Computed values

Crystal; Symmetry; System; lab value; Functional; Remark; Result
Mg2Cd3Se2Te3; Cm; -; -; HSE06; -; "calculated widest gap near the Fermi level 1.901 eV; calculated gap between filled and empty levels 1.901 eV"
Ag2MgSiS4; #121; Ga replacing Si (GaSi), 1 in 4; -; HSE06; -; "calculated widest gap near the Fermi level 2.467 eV; calculated gap between filled and empty levels 0.000 eV"
Mn2SCl2; #12; neutral vacancy on the S sublattice (VS), 30-atom cell; -; rVV10; -; "calculated widest gap near the Fermi level 0.544 eV; calculated gap between filled and empty levels 0.544 eV"
Zn4CsP2As; #123; neutral vacancy on the As sublattice (VAs), 32-atom cell; -; DD-RSH-CAM; doubtful: a hybrid seldom loses a moment, so this one has probably kept a false state from its start; "calculated widest gap near the Fermi level 0.489 eV; calculated gap between filled and empty levels 0.000 eV; net spin moment of the cell 0.000 μB; largest spin moment on one atom 0.000 μB"
stannite-type InMn2CuSe4; #121; neutral Cu-on-Mn antisite (CuMn), 32-atom cell; -; N12; -; "calculated widest gap near the Fermi level 0.477 eV; calculated gap between filled and empty levels 0.000 eV"
AlGa5As5Sb; #6; -; -; HSE06; -; "calculated widest gap near the Fermi level 0.991 eV; calculated gap between filled and empty levels 0.991 eV"
InYI6; -; neutral vacancy on the I sublattice (VI) in a sheet, 32-atom cell; -; HSE12s; -; "calculated widest gap near the Fermi level 1.716 eV; calculated gap between filled and empty levels 0.780 eV; net spin moment of the cell 1 μB; largest spin moment on one atom 0.337 μB"
K2Li2SSe; P4mm; neutral S-on-Se antisite, 24-atom cell; -; LDA; -; "calculated widest gap near the Fermi level 2.572 eV; calculated gap between filled and empty levels 2.572 eV"
PbSnO3; C2/c; S substituting for O (site 1 of 3), 1 in 24; undoped PbSnO3 (Fd-3m): band gap = 2.8 eV (powder, UV-vis diffuse reflectance); HSE06; -; "calculated widest gap near the Fermi level 2.012 eV; calculated gap between filled and empty levels 2.012 eV"
ZnCdSeTe; #31; Cu replacing Zn (CuZn), 1 in 8; -; HSE06; -; "calculated widest gap near the Fermi level 1.234 eV; calculated gap between filled and empty levels 0.000 eV"
TiZr2S6; #164; neutral Zr-on-Ti antisite (ZrTi), 36-atom cell; -; HSE06+D3(BJ); -; "calculated widest gap near the Fermi level 1.184 eV; calculated gap between filled and empty levels 1.184 eV"
Rb2Ti6O13 (rubidium hexatitanate); #12; neutral vacancy on the O sublattice (VO) (site 3 of 7), 42-atom cell; -; PBEsol; -; "calculated widest gap near the Fermi level 2.708 eV; calculated gap between filled and empty levels 0.000 eV"
Cd2SeTe; P3m1; -; -; r2SCAN; -; "calculated widest gap near the Fermi level 0.670 eV; calculated gap between filled and empty levels 0.670 eV"
kyanite (Al2SiO5); P-1; -; band gap = 9.4 eV (kyanite, 300 K, normal-incidence specular reflectance); MS-PBEl; -; "calculated widest gap near the Fermi level 6.436 eV; calculated gap between filled and empty levels 6.436 eV"
SnTiHfS6; #8; -; -; HSE06+D3(BJ); -; "calculated widest gap near the Fermi level 1.308 eV; calculated gap between filled and empty levels 1.308 eV"
KRbCl2; #225; Ba replacing Rb (BaRb), 1 in 8; -; HSE06; -; "calculated widest gap near the Fermi level 6.122 eV; calculated gap between filled and empty levels 0.000 eV"
Zn5SSe2Te2; #119; -; -; DD-RSH-CAM; -; "calculated widest gap near the Fermi level 2.458 eV; calculated gap between filled and empty levels 2.458 eV"
chalcopyrite copper gallium sulfide; #122; Rh replacing Cu (RhCu), 1 in 8; undoped CuGaS2 (chalcopyrite, I-42d): band gap = 2.4 eV (direct); HSE06; doubtful: the run may have ended in a false, metastable or unconverged electronic or spin state; "calculated widest gap near the Fermi level 0.652 eV; calculated gap between filled and empty levels 0.000 eV"
LuLi2KSb2; #164; Mg replacing Li (MgLi), 1 in 18; -; r2SCAN; -; "calculated widest gap near the Fermi level 0.951 eV; calculated gap between filled and empty levels 0.000 eV"
Al5In2AsSb6; #44; -; -; DD-r2SCANH; -; "calculated widest gap near the Fermi level 1.307 eV; calculated gap between filled and empty levels 1.307 eV"
KInBr3; P-3; Ga substituting for In (site 2 of 2), 1 in 8; -; DD-RSH-CAM; -; "calculated widest gap near the Fermi level 4.695 eV; calculated gap between filled and empty levels 4.695 eV"
Cd5ZnS2Te4; P1; I substituting for Te (site 3 of 4), 1 in 8; -; optB88-vdW; -; "calculated widest gap near the Fermi level 0.605 eV; calculated gap between filled and empty levels 0.000 eV"
Na2SVO4F3; P-1; neutral Na vacancy (next to 2 F and 5 O), 44-atom cell; -; HISS; doubtful; calculated widest gap near the Fermi level 1.110 eV
AgGaGeSe4; I-4; Ni substituting for Ga, 1 in 5; undoped AgGaGeSe4 (tetragonal): band gap = 2.27 eV; PBEsol+U; doubtful; calculated widest gap near the Fermi level 0.434 eV